Calculations on W incorporated on the Si sublattice (4-fold site) in benitoite-type BaSi₄O₉ (on 1 of 8 sublattice sites) with HSE yield a calculated largest gap near EF of 2.669 eV, a calculated E_gap (HOMO-LUMO) of 2.515 eV and a M_tot per cell of 2 Bohr magnetons.

With HISS, we obtain for vanadium incorporated on the Zr sublattice in K2NiF4-type ZrBa₂O₄ (on 1 of 5 sublattice sites) (remark: doubtful) a calculated largest gap near EF of 4.487 eV.

Calculations on a (112̄0)-oriented PbMgSSe surface [P6̄m2, No. 187] (film thickness 10.0 Å) with LDA (remark: doubtful: it includes the strain energy of another functional's geometry) yield a surface energy per unit area of 0.69 J m⁻².

Calculations on a neutral Ag vacancy in CsAgSe4 [P212121] (24-atom cell) with HSE yield a calculated largest gap near EF of 1.814 eV and a calculated E_gap (HOMO-LUMO) of 0.000 eV. Experimentally, undoped CsAgSe4 (P212121) has a band gap of 1.63 eV (optical diffuse reflectance).